DFT results

Hf2CN [R-3m], neutral C vacancy, 32-atom cell by r2SCAN => electronic density of states near the Fermi level (within about 0.4 eV) 0.224 states/eV per atom
Cu₃TaSe₃S [R3m, No. 160] by rev-vdW-DF2 (remark: doubtful: it includes the strain energy of another functional's geometry) => ΔEf -0.54 eV atom⁻¹
Ge₃Si₃P₄As₂, free-standing 2D crystal by PBEsol => lattice constant a 3.605 Å, length of lattice vector b 20.95 Å, z_max − z_min of the atomic positions 4.982 Å
Na₃AgO₂ [R3̄c, No. 167] by PBEsol+U (remark: doubtful) => harmonic mean of the directional hole effective masses 2.671 m_0
Pd3P [Pnma] by PBEsol => lattice constant a 6.021 Å, length of lattice vector b 7.383 Å, c-axis length 5.133 Å, density ρ 10.20 g/cm3, ⟨dNN⟩ 2.315 Å, shortest interatomic distance 2.304 Å; vs measured: a = 5.971, b = 7.445, c = 5.166 Å (diffraction, on the paper's own axes), density 10.275 g/cm³ (x-ray)
BiSbSTe₂ [R3m, No. 160], free-standing 2D crystal, number of layers: 1 by HSE03 => theoretical E_gap 1.58 eV
Ca3PI3 [Pm-3m], neutral P vacancy, 28-atom cell, from the pure elements by MACE-MPA-0 (machine-learned potential) => E_form 2.44 eV
Ag₃Au₅Zn₈ [Pm3̄m, No. 221] by MACE-MPA-0 (machine-learned potential) => Voigt–Reuss–Hill shear modulus 17.26 GPa, VRH Young's modulus 49.11 GPa, C11 109.6 GPa, C12 103.6 GPa, C44 44.26 GPa, highest Γ-point phonon frequency of the simulation cell 158.0 cm⁻¹
zinc dichloride(100) surface [Pna2₁, No. 33], 12.8 Å thick by HSE06@PBE => theoretical E_gap 4.73 eV
hexagonal LiO [P63/mmc], P substituting for O, 1 in 16 by PBE => substitution energy 3.34 eV
HfZrH₄(010) surface [C2/m, No. 12], 3.5 Å thick by PBE => γ_surf 1.60 J/m^2
TiZr2S6, sheet by rev-vdW-DF2 => electron affinity (EA) 5.74 eV
silver bismuth disulfide(112̄0) surface [R3̄m, No. 166], 4.0 Å thick by LDA => theoretical E_gap 1.06 eV; vs measured: bulk AgBiS2 (phase not stated): band gap 0.9 eV (reflectivity)
SrCaSn(010) surface [Pnma, No. 62], 5.1 Å thick by PBE (remark: doubtful: it includes the strain energy of another functional's geometry) => γ_surf 0.58 J/m^2
Y₃TiO₆ [R3, No. 146] by PBE (remark: doubtful: the average over energy may be far from the value at the Fermi level itself, and can even change the other way) => DOS spin polarization near EF 89.69 %
CoNiGeSi(010) surface [Pmn2₁, No. 31], 5.3 Å thick by PBEsol => work function Φ 4.78 eV